Simulation summary

monoclinic gallium monotelluride (C2/m, No. 12) was studied in DFT (LDA), where its longitudinal sound speed c_l equals 2.98 km/s, its shear wave velocity equals 1.73 km/s and its θ_Debye equals 179 K. Experiment gives it a Debye temperature of 158 K (monoclinic).

iridium was studied in BLYP, where its longitudinal sound speed c_l equals 5.05 km/s, its shear wave velocity equals 2.93 km/s and its θ_Debye equals 389 K. Measurements on Ir (Fm-3m) find a longitudinal speed of sound of 5.38 km/s (298 K), a transverse speed of sound of 3050 m/s (fcc) and a Debye temperature of 420 K (cubic).

Within DFT (LDA), GaPd (P213, No. 198) is found to have a longitudinal sound speed c_l of 4.95 km/s, a shear wave velocity of 2.47 km/s and a θ_Debye of 341 K.

rock-salt lead monotelluride was studied in rVV10, where its longitudinal sound speed c_l equals 3.07 km/s, its shear wave velocity equals 1.76 km/s and its θ_Debye equals 167 K. As measured, it has a longitudinal speed of sound of 2910 m/s (rock-salt, ultrasonic), a transverse speed of sound of 1600 m/s (NaCl type) and a Debye temperature of 125 K (cubic, single crystal).

Within BLYP, A15 IrNb3 is found to have a longitudinal sound speed c_l of 5.38 km/s, a shear wave velocity of 2.82 km/s and a θ_Debye of 355 K. As measured, it has a Debye temperature of 409 K (A15).

In2Au (Fm-3m, No. 225) was studied in AM05, where its longitudinal sound speed c_l equals 3.06 km/s, its shear wave velocity equals 1.47 km/s and its θ_Debye equals 172 K. When it is measured, the Debye temperature is 187 K.

haydeeite (Cu3MgO6H6Cl2) was studied in vdW-DF2, where its longitudinal sound speed c_l equals 4.84 km/s, its shear wave velocity equals 2.71 km/s and its θ_Debye equals 388 K.

Within optB86b-vdW, hcp hafnium metal (P63/mmc, No. 194) is found to have a longitudinal sound speed c_l of 3.73 km/s, a shear wave velocity of 2.03 km/s and a θ_Debye of 241 K. Experiment gives it a longitudinal speed of sound of 3.86 km/s (ultrasonic), a transverse speed of sound of 2000 m/s (hcp) and a Debye temperature of 256 K (hcp).

AlB2-type tantalum diboride (P6/mmm, No. 191) was studied in revPBE, where its longitudinal sound speed c_l equals 6.76 km/s, its shear wave velocity equals 3.97 km/s and its θ_Debye equals 621 K. As measured, TaB2 (P6/mmm) has a Debye temperature of 452 K (calorimetric, low-temperature heat capacity).

rock-salt europium monotelluride (Fm-3m, No. 225) was studied in vdW-DF2, where its longitudinal sound speed c_l equals 3.14 km/s, its shear wave velocity equals 1.88 km/s and its θ_Debye equals 181 K. As measured, it has a Debye temperature of 140 K (calorimetric, specific heat).

Magnéli phase tetravanadium heptoxide was studied in DFT-PBE, where its longitudinal sound speed c_l equals 8.22 km/s, its shear wave velocity equals 4.29 km/s and its θ_Debye equals 657 K. As measured, it has a Debye temperature of 729 K.

Within DFT-r2SCAN, Ti3AlC2 (P63/mmc) is found to have a longitudinal sound speed c_l of 9.11 km/s, a shear wave velocity of 5.70 km/s and a θ_Debye of 801 K. In the lab, it shows a longitudinal speed of sound of 8880 m/s, or 8.88 km/s (312 MAX phase), a transverse speed of sound of 5440 m/s (312 MAX phase) and a Debye temperature of 760 K (from elastic constants, elastic measurements).

Ti2AlC MAX phase (P63/mmc) was studied in r2SCAN+rVV10, where its longitudinal sound speed c_l equals 8.83 km/s, its shear wave velocity equals 5.55 km/s and its θ_Debye equals 759 K. Measurements on Ti2AlC (P63/mmc) find a longitudinal speed of sound of 8.59 km/s (polycrystal, resonant ultrasound spectroscopy), a transverse speed of sound of 5.3 km/s (by ultrasonic pulse echo, on a polycrystal) and a Debye temperature of 741 K (211 MAX phase, from elastic constants).

NaCl-type potassium iodide was studied in DFT-PBEsol, where its longitudinal sound speed c_l equals 2.52 km/s, its shear wave velocity equals 1.38 km/s and its θ_Debye equals 125 K. As measured, KI (Fm-3m) has a longitudinal speed of sound of 2.54 km/s (rock salt, single crystal, 298 K, Hill average of single-crystal constants, ultrasonic pulse), a transverse speed of sound of 1.371 km/s (NaCl structure, polycrystal, derived from elastic constants and density, VRH average) and a Debye temperature of 132 K (rocksalt, calorimetric, low-temperature limit).

body-centered cubic elemental sodium was studied in PBE+D3, where its longitudinal sound speed c_l equals 3.45 km/s, its shear wave velocity equals 1.72 km/s and its θ_Debye equals 165 K. Measurements on Na (Im-3m) find a longitudinal speed of sound of 3310 m/s (bcc), a transverse speed of sound of 1.7 km/s (293 K) and a Debye temperature of 158 K (low temperature limit).

orthorhombic antimony(III) sulfide was studied in vdW-DF-cx, where its longitudinal sound speed c_l equals 3.53 km/s, its shear wave velocity equals 2.02 km/s and its θ_Debye equals 226 K. Measurements on Sb2S3 (Pnma) find a Debye temperature of 310 K (orthorhombic).

Within PBE+D3, orthopyroxene manganese metagermanate (remark: D3 may have made this false) is found to have a longitudinal sound speed c_l of 5.56 km/s, a shear wave velocity of 2.85 km/s and a θ_Debye of 411 K. When MnGeO3 (Pbca) is measured, the Debye temperature is 230 K (orthopyroxene (enstatite type), calorimetric, from heat capacity between 15.6 and 29 K). When MnGeO3 (ilmenite structure, R-3) is measured, the longitudinal speed of sound is 6.96 km/s (polycrystal) and the transverse speed of sound is 3.61 km/s (polycrystal).

Within vdW-DF-cx, hcp elemental cadmium (P63/mmc, No. 194) is found to have a longitudinal sound speed c_l of 3.17 km/s, a shear wave velocity of 1.68 km/s and a θ_Debye of 196 K. Experiment gives Cd (P63/mmc) a longitudinal speed of sound of 2800 m/s (typical value), a transverse speed of sound of 1.5 km/s (293 K, isotropic solid) and a Debye temperature of 168 K (calorimetric, fitted to heat capacity curve).

A15 AuNb3 was studied in DFT (LDA), where its longitudinal sound speed c_l equals 5.15 km/s, its shear wave velocity equals 2.48 km/s and its θ_Debye equals 314 K. Experimentally, AuNb3 (Pm-3n) has a Debye temperature of 280 K (A15, calorimetric).

Within LAK, lanthanum tritelluride (Cmcm, No. 63) is found to have a longitudinal sound speed c_l of 2.96 km/s, a shear wave velocity of 1.60 km/s and a θ_Debye of 147 K. When LaTe3 (Cmcm) is measured, the Debye temperature is 180 K (from the low-temperature heat capacity, on a single crystal).

Within AM05, iron disilicide (Cmce, No. 64) is found to have a longitudinal sound speed c_l of 8.67 km/s, a shear wave velocity of 5.23 km/s and a θ_Debye of 749 K. Experiment gives FeSi2 (Cmce) a Debye temperature of 630 K (0 K, calorimetric, heat capacity).

CoPS3 (C2/m) was studied in PBE+D3, where its longitudinal sound speed c_l equals 4.71 km/s, its shear wave velocity equals 2.66 km/s and its θ_Debye equals 299 K.

Within MS2, yttrium hexaboride (Pm-3m, No. 221) is found to have a longitudinal sound speed c_l of 8.83 km/s, a shear wave velocity of 4.72 km/s and a θ_Debye of 662 K. Experimentally, it has a Debye temperature of 570 K (diffraction, x-ray).

Within LAK, Al20V2La (Fd-3m, No. 227) is found to have a longitudinal sound speed c_l of 7.51 km/s, a shear wave velocity of 4.49 km/s and a θ_Debye of 579 K. When it is measured, the Debye temperature is 525 K (CeCr2Al20-type cubic, ceramic, calorimetric, heat capacity).

vanadium metal (Im-3m, No. 229) was studied in BLYP, where its longitudinal sound speed c_l equals 5.56 km/s, its shear wave velocity equals 1.52 km/s and its θ_Debye equals 164 K. Measurements on it find a longitudinal speed of sound of 6.02 km/s (isotropic average of ultrasonic elastic constants of Katahara et al.), a transverse speed of sound of 2.756 km/s (bcc, polycrystal, powder-sintered, textured) and a Debye temperature of 382 K (calorimetric, purity > 99.99%, low-temperature specific heat).

rock-salt yttrium monosulphide (Fm-3m, No. 225) was studied in rev-vdW-DF2, where its longitudinal sound speed c_l equals 5.78 km/s, its shear wave velocity equals 3.08 km/s and its θ_Debye equals 346 K. In experiments on YS (Fm-3m), the longitudinal speed of sound is 5.794 km/s (NaCl type, polycrystal), the transverse speed of sound is 3181 m/s, or 3.181 km/s (NaCl type, polycrystal) and the Debye temperature is 358 K (single crystal, calorimetric, low-temperature specific heat).

CsCl-type caesium iodide (Pm-3m, No. 221) was studied in revTPSS, where its longitudinal sound speed c_l equals 2.10 km/s, its shear wave velocity equals 1.25 km/s and its θ_Debye equals 112 K. Measurements on it find a longitudinal speed of sound of 2.225 km/s (CsCl type, 286 K, Hill average of single-crystal elastic constants, ultrasonic pulse), a transverse speed of sound of 1.276 km/s (CsCl type, 286 K, Hill average of single-crystal elastic constants, ultrasonic pulse) and a Debye temperature of 115 K (from elastic constants).

Within MS2, AuSrSi3 (I4mm, No. 107) is found to have a longitudinal sound speed c_l of 4.91 km/s, a shear wave velocity of 2.68 km/s and a θ_Debye of 332 K. When it is measured, the Debye temperature is 410 K (polycrystal, calorimetric, low-temperature specific heat).

Within r2SCAN+D3, chalcopyrite cadmium germanium diarsenide (I-42d, No. 122) is found to have a longitudinal sound speed c_l of 4.35 km/s, a shear wave velocity of 2.37 km/s and a θ_Debye of 267 K. As measured, it has a longitudinal speed of sound of 3.78 km/s and a Debye temperature of 253 K (single crystal).

Within vdW-DF3-opt2, orthorhombic elemental iodine is found to have a longitudinal sound speed c_l of 2.38 km/s, a shear wave velocity of 1.41 km/s and a θ_Debye of 122 K. In the lab, it shows a Debye temperature of 105 K (calorimetric, at T about half the Debye temperature).

CdI2-type hafnium(IV) telluride was studied in DFT-r2SCAN, where its longitudinal sound speed c_l equals 2.36 km/s, its shear wave velocity equals 1.46 km/s and its θ_Debye equals 134 K.